Calculated properties

Crystal  Space group  System  experiment  Method  Remark  Result
B1 lead monoselenide  -  -  longitudinal speed of sound 3220 m/s (NaCl type), transverse speed of sound 1760 m/s (NaCl type), Debye temperature 138 K (200 K, calorimetric)  DFT-LDA  -  speed of sound (longitudinal, polycrystalline) 3.441 km s⁻¹; transverse sound velocity v_t of the polycrystalline aggregate 1.944 km s⁻¹; Debye temperature Θ_D from the average sound velocity 213.3 K
zinc-blende AlP  F-43m  at 1.5 GPa  -  DFT (PBE)  -  harmonic mean of the directional hole effective masses 0.356 m_0
SnCuMg  F-43m  -  volume 20.09 Å³/atom (diffraction)  DFT-LDA  -  volume per atom 18.7 Å³/atom
GaSrGeH  P3m1  under biaxial strain of +1% in the (0001) plane  -  PBEsol on HSE06 bands + spin-orbit coupling  -  mean mobility of electrons over crystal directions at 300 K 207.3 cm² V⁻¹ s⁻¹; average in-plane electron mobility at 300 K (strain plane) 283.1 cm² V⁻¹ s⁻¹; μ_e at 300 K (⊥ strained plane) 55.69 cm² V⁻¹ s⁻¹; isotropically averaged hole mobility (T = 300 K) 378.6 cm² V⁻¹ s⁻¹; mean mobility of holes parallel to the strained plane at 300 K 429.0 cm² V⁻¹ s⁻¹; mobility of holes along the normal to the strained plane at T = 300 K 277.9 cm² V⁻¹ s⁻¹
NbZrC  R3m  -  -  r2SCAN meta-GGA  -  density of states N(E) averaged over approximately E_F ± 0.2 eV 0.633 states/eV per atom; average Fermi velocity 4.069 10⁵ m/s
CuIrNb2  Pmm2  -  -  PET-OMat-S (machine-learned potential)  -  ΔE_f -0.22 eV/atom
Zr2TaHfN4  P-6m2  on the lattice of Zr2TaNbN4  -  DFT (PBEsol)  -  nearest-neighbor distance averaged over all atoms 2.213 Å; ⟨d⟩ from the Hf site to its 6 NNs 2.222 Å
tetragonal lead titanium oxide  P4mm  P = 15 GPa  -  HSE06 hybrid DFT  -  theoretical E_g 2.61 eV
chalcopyrite GaAlAs2  I-42d  -  -  DFT (PBEsol)  -  Debye temperature Θ_D from the average sound velocity 353.2 K
rocksalt strontium monoselenide  Fm-3m  under biaxial strain of +3% in the (001) plane  unstrained SrSe (NaCl type, Fm-3m): smallest direct gap 4.47 eV (single crystal, 2 K, direct gap at X point)  GW (G0W0@PBE)  -  theoretical min. direct gap 4.110 eV
zincblende cadmium(II) telluride  F-43m  -  hole mass 0.72 m_e  DFT (PBEsol)  -  harmonic mean of the directional hole effective masses 0.136 m_0
LaRbS2  R-3m  -  -  PET-OMAD-S (machine-learned potential)  without LO-TO splitting  highest Γ-point phonon frequency 202 cm-1
cristobalite-like GeSe2  I-42d  -  GeSe2 (amorphous, glass): optical gap 2.24 eV (approximate)  DFT (PBEsol)  -  theoretical E_g 1.34 eV
ScZrN2  Pmmn  (2,2) superlattice  -  PBEsol+SOC  doubtful: it includes the strain energy of another functional's geometry  ΔE_f -2.08 eV/atom
ZnGeN2  R3m  -  -  DFT (PBEsol)  -  ΔE_f -0.14 eV/atom
Mg2Na  Cmcm  -  -  PET-OMAD-S (machine-learned potential)  -  incompressibility 22 GPa